First-principles data

Crystal & Symmetry & System & observed & Functional & Remark & Result \\
\hline
L12 YbAl$_3$ & - & - & band gap = 0 eV (a metal, no gap) & LDA & 4f levels left out & theoretical energy gap 0.0 eV \\
VOF$_2$ & Cc & Fe$_\text{V}$, on 1 of 8 sublattice sites & - & HISS & - & theoretical HOMO-LUMO energy gap ΔE$_{HL}$ 3.533 eV; total magnetization of the cell 11 μ_B; largest single-site spin moment (m$_{max}$) 4.192 μ_B \\
HfCo$_4$Al$_3$ & P4/mmm & neutral Co$_\text{Hf}$, 32-atom cell, μ$_i$ = μ$_i$(pure element) & - & PET-OMat-S (machine-learned potential) & - & E$_f$ 1.6 eV \\
MnPt$_6$Ni$_5$ & P2/m & - & - & MACE-MPA-0 (machine-learned potential) & - & lowest Γ-point phonon frequency excluding acoustic modes (imaginary reported as negative) 61.77 cm-1 \\